Compound & Symmetry & System & experiment & Theory & Result \\
\hline
GeO6SnZn2 & R3, No. 146 & - & - & SevenNet-l3i5 (machine-learned potential) & stiffness matrix element C44 71.87 GPa \\
As2BiGa3 & I-4m2, No. 119 & - & - & LDA & stiffness matrix element C44 41.61 GPa; Poisson's ratio from the Hill-averaged bulk and shear moduli 0.265; longitudinal acoustic velocity (polycrystalline average) 4.115 km/s; transverse wave speed c_T in a polycrystalline solid 2.326 km/s; elastic-constant Debye temperature T_D 264.0 K \\
BiClCuSb & P3m1, No. 156 & - & - & PET-MAD-S 1.6+D3(BJ) (machine-learned potential) & stiffness matrix element C44 12.28 GPa; Poisson's ratio from the Hill-averaged bulk and shear moduli 0.305 \\
Mn-Co compound MnCo3 & R-3m, No. 166 & - & - & PET-OMat-S (machine-learned potential) & stiffness matrix element C44 59.22 GPa; Poisson's ratio from the Hill-averaged bulk and shear moduli 0.324; longitudinal acoustic velocity (polycrystalline average) 5.317 km/s; transverse wave speed c_T in a polycrystalline solid 2.716 km/s; elastic-constant Debye temperature T_D 402.2 K \\
BiScO3 (bismuth scandium oxide) & R3c, No. 161 & at 5 GPa & - & CHGNet 0.3.0 (machine-learned potential) & stiffness matrix element C44 34.85 GPa; Poisson's ratio from the Hill-averaged bulk and shear moduli 0.386; longitudinal acoustic velocity (polycrystalline average) 4.664 km/s; transverse wave speed c_T in a polycrystalline solid 2.008 km/s; elastic-constant Debye temperature T_D 285.2 K \\
SbScSe2Te & R3m, No. 160 & - & - & PET-OMAD-S+D3(BJ) (machine-learned potential) & stiffness matrix element C44 33.57 GPa; Poisson's ratio from the Hill-averaged bulk and shear moduli 0.226 \\
GeN8Sn5 & I-4, No. 82 & - & - & PET-OMat-S (machine-learned potential) & stiffness matrix element C44 75.56 GPa; Poisson's ratio from the Hill-averaged bulk and shear moduli 0.286; Vickers hardness H_V from an empirical formula 6.795 GPa \\
Ge4TeSe3 & R3m & - & - & LDA & stiffness matrix element C44 41.67 GPa; Poisson's ratio from the Hill-averaged bulk and shear moduli 0.228; longitudinal acoustic velocity (polycrystalline average) 3.959 km/s; transverse wave speed c_T in a polycrystalline solid 2.352 km/s; elastic-constant Debye temperature T_D 273.6 K \\
CsCl-type CoTi & - & - & C44 = 68 GPa (rectangular parallelepiped resonance) & PBE & stiffness matrix element C44 66.94 GPa; maximum spin magnetic moment on a single atom 0.912 μ_B \\
Pt & - & - & C44 = 76.5 GPa (fcc) & PBEsol & stiffness matrix element C44 87.46 GPa \\
Fe-Co-Ni compound Fe2CoNi & P-6m2, No. 187 & - & - & EAM (force field) & stiffness matrix element C44 40.45 GPa; Poisson's ratio from the Hill-averaged bulk and shear moduli 0.363; longitudinal acoustic velocity (polycrystalline average) 4.928 km/s; transverse wave speed c_T in a polycrystalline solid 2.283 km/s; elastic-constant Debye temperature T_D 341.3 K \\
Sc2RuFeO6 (scandium ruthenium iron oxide) & R3, No. 146 & - & - & SevenNet-0 (machine-learned potential) & stiffness matrix element C44 58.43 GPa; Poisson's ratio from the Hill-averaged bulk and shear moduli 0.349; longitudinal acoustic velocity (polycrystalline average) 6.510 km/s; transverse wave speed c_T in a polycrystalline solid 3.136 km/s; elastic-constant Debye temperature T_D 467.0 K \\
Ti3Cu2Al2 & I4mm & - & - & MACE-MPA-0 (machine-learned potential) & stiffness matrix element C44 91.11 GPa; Poisson's ratio from the Hill-averaged bulk and shear moduli 0.298; longitudinal acoustic velocity (polycrystalline average) 6.372 km/s; transverse wave speed c_T in a polycrystalline solid 3.417 km/s; elastic-constant Debye temperature T_D 462.0 K \\
GaInN2 (gallium indium nitride) & P4/mmm, No. 123 & - & - & PET-OMat-S (machine-learned potential) & stiffness matrix element C44 142.6 GPa \\
LiO4I & I41/a & - & - & SevenNet-0 (machine-learned potential) & stiffness matrix element C44 8.04 GPa; Poisson's ratio from the Hill-averaged bulk and shear moduli 0.273; longitudinal acoustic velocity (polycrystalline average) 3.093 km/s; transverse wave speed c_T in a polycrystalline solid 1.728 km/s; elastic-constant Debye temperature T_D 229.3 K \\
CsMgCl3 (cesium magnesium chloride) & R-3m, No. 166 & - & - & MACE-MPA-0 (machine-learned potential) & stiffness matrix element C44 8.84 GPa; Poisson's ratio from the Hill-averaged bulk and shear moduli 0.268; longitudinal acoustic velocity (polycrystalline average) 3.337 km/s; transverse wave speed c_T in a polycrystalline solid 1.880 km/s; elastic-constant Debye temperature T_D 203.0 K \\